Calculated properties

Ta$_{3}$CN$_{2}$ [Amm2], (010) surface, 13.7 Å thin film; PBEsol; workfunction: 4.46 eV
AgGaOS [Pmm2]; r²SCAN+D3(BJ) (remark: doubtful: it includes the strain energy of another functional's geometry); E$_{f}$: -0.89 eV atom⁻¹
BaCo$_{2}$As$_{2}$O$_{8}$ [R$\bar{3}$]; r²SCAN+rVV10; maximum atom-resolved spin moment: 2.680 μB; vs observed: ordered moment 2.5 μB (single crystal, for Co, 1.8 K, VSM)
LaGdY$_{10}$ [Cm]; PBEsol; mean separation ⟨d⟩ between gadolinium and its 12 closest neighbors: 3.550 Å; mean separation ⟨d⟩ between lanthanum and its 12 closest neighbors: 3.555 Å
bismuth oxytelluride [I4/mmm], (101) surface, 3.8 Å thin film; PBEsol; ionisation energy: 4.68 eV
Zr$_{3}$CN$_{2}$ [Immm], (010) surface, 9.2 Å thin film; r2SCAN; computed band gap: 0.00 eV
Pb$_{2}$SSe [R$\bar{3}$m], $\mathrm{v_{Se}}^{0}$ defect, 28-atom simulation cell; PBEsol; mean radial displacement of the defect's first coordination shell (positive outward): -0.087 Å; maximum displacement of a host atom from its unrelaxed position: 0.095 Å
ZnGeAsP [I2$_{1}$2$_{1}$2$_{1}$]; PBE; mean atomic volume: 21.9 A^3/atom
GaAlP$_{2}$ [P$\bar{4}$m2], $\mathrm{v_{Ga}}^{0}$ defect, pure-element reservoirs, 32-atom supercell; PBEsol; ΔE$_{f}$: 4.65 eV
MnFe$_{2}$Si [Fm$\bar{3}$m], (110) surface, 5.8 Å thin film; LDA; mean distance to the closest neighbouring atom: 2.323 Å; z$_{max}$ − z$_{min}$ of the slab's atomic positions: 3.965 Å; minimum interatomic distance: 2.280 Å
ScInAl$_{2}$O$_{6}$ [R3]; PBEsol (remark: doubtful: it includes the strain energy of another functional's geometry); InAlO$_{3}$–ScAlO$_{3}$ mixing energy (R3c endmembers as reference): 4.906 meV/atom
germanium monosulfide [R3m], (11$\bar{2}$0) surface, 11.3 Å thin film; HSEsol; EA: 3.97 eV; vs observed: GeS (Pnma): electron affinity 4.11 eV (photoemission ionisation energy minus band gap)